Computed values

- CaSnO3 [Imma]: rigid-ion Morse (force field) mean atomic volume 12.5 A^3/atom; vs lab value: CaSnO3 (Pm-3m): volume = 10.97 Å³/atom (diffraction)
- cubic Cu4MgSn [#216], +2% biaxial strain in the (001) plane: HSEsol mean atomic volume 14.5 A^3/atom
- Pt, +2% uniaxial strain along [111]: GFN1-xTB (tight binding) mean atomic volume 17.2 A^3/atom; vs lab value: unstrained Pt (Fm-3m): volume = 15.08 Å³/atom (diffraction)
- tetragonal Pt2ScY [#123]: hybrid DFT (HSE06) mean atomic volume 19.4 A^3/atom
- monoclinic CdHgSe3Zn [#9], -2% uniaxial strain along [010]: Stillinger-Weber (force field) mean atomic volume 25.9 A^3/atom
- CrSn2 [I4/mmm]: PET-OMat-S (machine-learned potential) mean atomic volume 19.1 A^3/atom; vs lab value: CrSn2 (Fddd): volume = 19.60 Å³/atom (diffraction)
- triclinic B2CdO3S3Zr [#1]: hybrid DFT (HSE06) mean atomic volume 17.7 A^3/atom
- tetragonal Co2NiPt [#139], -2% biaxial strain in the (100) plane: PET-OMat-S (machine-learned potential) mean atomic volume 11.9 A^3/atom
- monoclinic Cs2I4InNa [#10]: DFT (PBEsol) mean atomic volume 45.3 A^3/atom
- orthorhombic AlAsBSb [#25], -0.5% biaxial strain in the (001) plane: DFT (r2SCAN) mean atomic volume 20.7 A^3/atom
- cubic MnOZr3 [#221]: PET-OMat-S (machine-learned potential) mean atomic volume 18.1 A^3/atom
- orthorhombic MoTi [#65]: DFT (PBEsol) mean atomic volume 15.4 A^3/atom
- Ag2AlBS4 [I-4], -1.5% biaxial strain in the (001) plane: DFT (PBEsol) mean atomic volume 18.0 A^3/atom
- orthorhombic Ga2SSe2 [#44], +1% biaxial strain in the (001) plane: DFT-LDA mean atomic volume 22.9 A^3/atom
- Ru, +2% uniaxial strain along [1-100]: EAM (force field) mean atomic volume 14.0 A^3/atom; vs lab value: unstrained Ru (P63/mmc): volume = 13.55 Å³/atom (diffraction)
- triclinic Cd3SSe2TeZn [#1]: PET-OMat-S (machine-learned potential) mean atomic volume 28.7 A^3/atom
- tetragonal MgNi2P2 [#139]: optPBE-vdW mean atomic volume 13.7 A^3/atom
- tetragonal Ca8GeP2Sn [#139], at 1 GPa: r²SCAN+SOC mean atomic volume 28.9 A^3/atom
- tetragonal AlIn2N4Sc [#82]: DFT (PBEsol) mean atomic volume 13.7 A^3/atom
- orthorhombic Al2AsGa2P2Sb [#25]: DFT-LDA mean atomic volume 22.3 A^3/atom
- orthorhombic O2Te [#43], +3% biaxial strain in the (001) plane: DFT (PBEsol) mean atomic volume 16.0 A^3/atom; vs lab value: unstrained O2Te (P41212): volume = 14.66 Å³/atom (diffraction)
- orthorhombic NbTi [#65]: DFT (r2SCAN) mean atomic volume 17.3 A^3/atom
- orthorhombic NV2Zr [#65]: MACE-MPA-0 (machine-learned potential) mean atomic volume 13.8 A^3/atom
- trigonal IO6PtRb [#149]: DFT-LDA mean atomic volume 15.9 A^3/atom
- monoclinic BaCd2Cs2Se4 [#12], +1.2% uniaxial strain along [100]: BEEF-vdW mean atomic volume 37.9 A^3/atom
- orthorhombic InNbO4 [#30], +2.4% biaxial strain in the (001) plane: r²SCAN+D3(BJ) mean atomic volume 12.3 A^3/atom; vs lab value: unstrained InNbO4 (P2/c): volume = 11.96 Å³/atom (diffraction)
- rhombohedral IrTi3Zr2 [#166]: MS-PBEl mean atomic volume 18.3 A^3/atom
- eta-N2Ti3 [#166]: r²SCAN+rVV10 mean atomic volume 11.1 A^3/atom
- La6SbAs3Se2 [C2]: r²SCAN+SOC mean atomic volume 30.2 A^3/atom
- trigonal Cu2Ga2ScY [#164], at 3 GPa: hybrid DFT (HSE06) mean atomic volume 17.5 A^3/atom
- monoclinic CN2Ti6Zr3 [#12], +0.8% biaxial strain in the (001) plane: TM mean atomic volume 15.4 A^3/atom
- CsPbBr3 [I4/mcm], +1.6% biaxial strain in the (110) plane: DFT-LDA mean atomic volume 37.7 A^3/atom; vs lab value: unstrained CsPbBr3 (Pnma): volume = 39.83 Å³/atom (diffraction)